Calculated properties

Formula & Symmetry & Case & Method & Remark & Result & experiment \\
\hline
InGa3Te2Se2 & P3m1 & neutral Ga-on-Te antisite (next to 3 Ga), 32-atom cell & LDA & doubtful: the moment doesn't fit the electron count, so bands are partly filled on this k-mesh & total magnetic moment per cell 0.609 μB; max. atomic spin moment ms 0.084 μB & - \\
CdTe & - & - & optB88-vdW & - & vL (polycrystal) 3.156 km/s; transverse sound velocity vt of the polycrystalline aggregate 1.520 km/s; ΘD (elastic) 153.3 K & longitudinal speed of sound 3.4 km/s (zincblende, 300 K), transverse speed of sound 1.7 km/s (zincblende, 300 K), Debye temperature 160 K (zincblende, calorimetric, low-temperature limit) \\
Nb6AlSn & Pm-3 & - & PET-MAD-S 1.6 (machine-learned potential) & - & mean atomic volume 18.2 Å3/atom & - \\
Ge3Si & P-1 & point defect Mn(Si), 1 in 8 & r2SCAN & - & lattice parameter a 3.995 angstrom; lattice parameter b 6.885 angstrom; c-axis length 6.867 angstrom; doped-site bond distance d_avg, averaged over the 4 nearest neighbours 2.439 angstrom; volume change per atom 0.704 % & - \\
NaTaO3 & R-3 & - & r2SCAN & - & heat of formation -2.90 eV per atom & NaTaO3 (orthorhombic perovskite, Pnma): formation enthalpy -1378 kJ/mol (powder, 298 K, oxide melt solution calorimetry with thermochemical cycle) \\
Ga2InSb3 & P3m1 & (11-20) surface, 6.6 Å film & PBEsol & - & mean nearest-neighbour distance 2.674 angstrom; slab thickness d between the centres of the outermost atoms 5.208 angstrom; separation of the closest pair of atoms 2.629 angstrom & - \\
GaIn4Sb5 & Imm2 & - & PET-OMAD-S (machine-learned potential) & - & bulk modulus B 41 GPa & - \\
FeB-type TiSi & Pnma & (100) surface plane, 12.9 Å film & r2SCAN & - & surface energy γ 2.47 J/m2 & - \\
TaTe2 & P63/mmc & 2D form, 3 layers & PBE+D3(BJ) & - & energy of cleavage 0.71 J/m2 & - \\
HfZrO4 & P-4m2 & point defect Y(Hf), 25% Y & r²SCAN+D3(BJ) & - & total magnetic moment per cell 1 μB; max. atomic spin moment ms 0.081 μB & - \\
rutile MgF2 & - & (101) surface plane, 7.7 Å film & HSE06@PBE & - & calculated band gap 8.30 eV & bulk MgF2 (P42/mnm): band gap 12.0 eV \\
ScZnAlO4 & R3m & (11-20) surface, 6.5 Å film & PBEsol & - & surface energy γ 0.43 J/m2 & - \\